First-principles data

Crystal & Space group & System & Functional & Result & experiment \\
\hline
geikielite (MgTiO3) & R-3 & on the lattice of MgGeO3 & rigid-ion Morse (force field) & shear modulus (Hill average) 97.71 GPa; Young's modulus (Hill average) 256.0 GPa; elastic constant C11 399.7 GPa; elastic constant C12 179.1 GPa; elastic constant C13 133.6 GPa; elastic constant C33 342.3 GPa & - \\
ilmenite-type MgGeO3 & R-3 & - & PET-OMat-S (machine-learned potential) & shear modulus (Hill average) 90.50 GPa; Young's modulus (Hill average) 229.1 GPa; elastic constant C11 331.6 GPa; elastic constant C12 124.9 GPa; elastic constant C13 76.86 GPa; elastic constant C33 266.7 GPa & - \\
Ir$_8$GeSi$_7$ & R3 & - & MACE-MPA-0 (machine-learned potential) & shear modulus (Hill average) 105.1 GPa; Young's modulus (Hill average) 279.9 GPa; elastic constant C11 423.9 GPa; elastic constant C12 205.7 GPa; elastic constant C13 201.9 GPa; elastic constant C33 423.6 GPa & - \\
KI & Fm-3m & - & PBE+D3(BJ) & shear modulus (Hill average) 6.51 GPa; Young's modulus (Hill average) 16.75 GPa; elastic constant C11 33.67 GPa; elastic constant C12 2.86 GPa; elastic constant C44 3.33 GPa & shear modulus = 6.21 GPa, Young's modulus = 14 GPa, C11 = 27.1 GPa (ultrasonic pulse technique), C12 = 4.3 GPa (cubic, single crystal, 298 K), C44 = 3.7 GPa (cubic, single crystal, 298 K) \\
NiAg$_3$ & Pm-3m & - & EAM (force field) & shear modulus (Hill average) 40.81 GPa; Young's modulus (Hill average) 109.8 GPa; elastic constant C11 148.9 GPa; elastic constant C12 103.1 GPa; elastic constant C44 60.10 GPa; Poisson's ratio (Hill average) 0.345 & - \\
fcc Ti & - & - & PET-OMat-S (machine-learned potential) & shear modulus (Hill average) 34.29 GPa; Young's modulus (Hill average) 90.74 GPa; energy relative to the hcp structure 46.23 meV/atom & Ti (P63/mmc): shear modulus = 44.8 GPa (polycrystal, 298 K), Young's modulus = 106 GPa (tensile) \\
rock-salt ZrN & Fm-3m & - & CHGNet 0.3.0 (machine-learned potential) & shear modulus (Hill average) 48.02 GPa; Young's modulus (Hill average) 134.3 GPa; elastic constant C11 289.8 GPa; elastic constant C12 185.0 GPa; elastic constant C44 45.29 GPa; Poisson's ratio (Hill average) 0.398 & shear modulus = 160 GPa, Young's modulus = 510 GPa (fcc), C11 = 471 GPa (rock salt), C12 = 88 GPa (295 K, neutron scattering), C44 = 138 GPa (295 K, neutron scattering), Poisson's ratio = 0.25 \\
InGa$_3$Al$_2$Sb$_6$ & P3m1 & - & PBE & shear modulus (Hill average) 25.75 GPa; Young's modulus (Hill average) 64.70 GPa; elastic constant C11 82.13 GPa; elastic constant C12 27.69 GPa; elastic constant C13 22.55 GPa; elastic constant C33 88.41 GPa & - \\